Calculations on B4 MgS with r2SCAN0 yield a computed Eg (direct) of 5.641 eV. Experimentally, B2W (P63/mmc) has a resistivity of 23.49 μΩ cm (polycrystal, 295 K, four-point probe). With PBEsol, we obtain for B2W [No. 166] a basal-plane resistivity due to electron-phonon scattering at 300 K of 13.74 μΩ cm, a phonon resistivity ρph parallel to c at T = 300 K of 7.210 μΩ cm, an EPC constant λ of 0.477 and an electron MFP at 300 K of 8.436 nm. With PBEsol, we obtain for Al2N4ScY [No. 166] (remark: without LO-TO splitting) a highest optical phonon frequency at Γ of 710 1/cm. Calculations on B2NP [No. 156] (+1.8% shear strain between [11-20] and [1-100]) with GFN1-xTB (tight binding) yield a strain energy of 1.587 meV/atom and a shear stress τ of 3.145 GPa. Calculations on InN3Sc2 [No. 139] (+2.4% uniaxial strain along [001]) with PBEsol yield a bulk modulus B0 of 186 GPa. With PBE, we obtain for C2VWZr [No. 160] a density of states N(E) averaged over approximately EF ± 0.2 eV of 0.342 states/eV per atom. Calculations on GeRu2Ti [No. 123] with LDA yield a mean carrier speed at the Fermi energy of 3.415 10⁵ m/s. Calculations on MgO2Zn [No. 160] with LAK (remark: doubtful) yield a directionally averaged hole effective mass (harmonic mean) of 0.874 m_0. When Ta (bcc, Im-3m) at ambient pressure is measured, a = 3.31 Å and the density is 16.67 g/cm³ (298 K). Calculations on Ta [No. 229] (at 1.5 GPa) with PBEsol yield a unit cell dimension a of 3.274 angstrom, a mass density of 17.13 g/cm³, a mean distance to the closest neighbouring atom of 2.835 angstrom, a shortest bond length from Ta to its first coordination sphere of 2.835 angstrom, a largest Ta–ligand distance in the first coordination shell of 2.835 angstrom and a ΔV/V of -0.698 %. With PET-OMAD-S (machine-learned potential), we obtain for pyrite-type PdSb2 a polycrystalline longitudinal elastic wave velocity vl of 4.041 km/s, a transverse wave speed cT in a polycrystalline solid of 1.993 km/s and a ΘD (elastic) of 235.9 K. Calculations on IrCuIn2 [P4/mmm] with PBE yield a density of states N(E) averaged over approximately EF ± 0.2 eV of 0.535 states/eV per atom and a mean carrier speed at the Fermi energy of 4.341 10⁵ m/s. In experiments on unstrained ZnO (P63mc), the volume is 11.90 Å³/atom (293 K, diffraction). With PBEsol, we obtain for wurtzite ZnO [P63mc] (+3.6% biaxial strain in the (0001) plane) a volume per atom of 12.1 Å^3/atom. Calculations on BGeLiO4 [No. 82] (+0.8% biaxial strain in the (001) plane) with HSE06@PBE yield a computed band gap of 6.65 eV. With PBEsol, we obtain for PbCl2 [Fm-3m] (on the lattice of BaCl2) an electron effective mass m* of 0.50 m_0. With PBEsol, we obtain for AlIn5Sc2 [No. 139] a bulk modulus B0 of 70 GPa. In experiments on unstrained Pd (Fm-3m), the plasma energy is 5.46 eV (Drude fit by eye to infrared optical constants), the plasma energy is 5.5 eV and the plasma energy is 5.67 eV (from infrared Drude fit, optical). With PBEsol, we obtain for face-centered cubic Pd (+1.2% uniaxial strain along [001]) a density of states N(E) averaged over approximately EF ± 0.2 eV of 2.128 states/eV per atom, a mean carrier speed at the Fermi energy of 2.995 10⁵ m/s, a free-carrier plasma energy averaged over all directions of 7.435 eV, a Drude ħω_p (ab-plane component) of 7.426 eV, an intraband plasma frequency ωp (E ∥ c) of 7.453 eV and a direction-averaged resistivity scaling figure of merit (ρ0λ) of 4.079 10⁻¹⁶ Ω m². With PBEsol, we obtain for MoP3TaTi [No. 156] a basal-plane ρλ of 37.52 10⁻¹⁶ Ω m², a ρλ along the c-axis of 21.57 10⁻¹⁶ Ω m², a Hill-averaged Poisson ratio of 0.254, a polycrystalline longitudinal elastic wave velocity vl of 6.643 km/s, a transverse wave speed cT in a polycrystalline solid of 3.813 km/s and a ΘD (elastic) of 513.6 K. Calculations on Nb [No. 229] (at 8 GPa) with LDA yield a density of states N(E) averaged over approximately EF ± 0.2 eV of 1.445 states/eV per atom and a mean carrier speed at the Fermi energy of 5.896 10⁵ m/s. With PBE, we obtain for RuO2 [P42/mnm] (at 1.5 GPa) a density of states N(E) averaged over approximately EF ± 0.2 eV of 0.579 states/eV per atom. Calculations on GaInN2 [No. 160] (+0.5% uniaxial strain along [0001]) with GFN1-xTB (tight binding) yield a volume per atom of 15.0 Å^3/atom. Calculations on AlGaP2 [No. 115] with PBEsol yield a directionally averaged hole effective mass (harmonic mean) of 0.287 m_0, a modulus of rigidity (Hill average) of 49.17 GPa, a Young's modulus (Voigt–Reuss–Hill average) of 123.8 GPa, an elastic stiffness c11 of 160.7 GPa and an elastic stiffness c12 of 33.46 GPa. With PBEsol, we obtain for Al4As3Sb [I-42m] (remark: doubtful) a direction-averaged optical dielectric constant of 10.36 and a static refractive index n(0) averaged over directions of 3.219. With rev-vdW-DF2, we obtain for ScInN2 [P3m1] (remark: without LO-TO splitting) a highest optical phonon frequency at Γ of 557 1/cm. Calculations on C2HfSi [No. 160] with PBEsol (remark: without LO-TO splitting) yield a highest optical phonon frequency at Γ of 782 1/cm.